Task: estimate the MS2 result for indium monosulfide (InS) (#160).
Answer: computed lowest direct band-gap energy E_dir 1.111 eV
In the lab, InS (orthorhombic, Pnnm) shows a smallest direct gap of 2.58 eV (single crystal, 10 K, optical absorption).

Q: What does SevenNet-0 (machine-learned potential) give for Sn3Si5 (R3m)?
A: The bulk modulus K is 59 GPa.

Q: What does SevenNet-0 (machine-learned potential) give for Ru₃Nb₂Ta (#123) (biaxially strained by -3.6% in the (100) plane)?
A: The strain energy is 1.994 meV atom⁻¹ and the average in-plane normal stress (+ tensile, − compressive) is -0.611 GPa.

Task: estimate the GGA-PBEsol result for SnZnLi₂Se₄ (#82) ((001)-plane biaxial strain: +2%, cell clamped out of plane).
Answer: CBM effective mass 0.23 m_0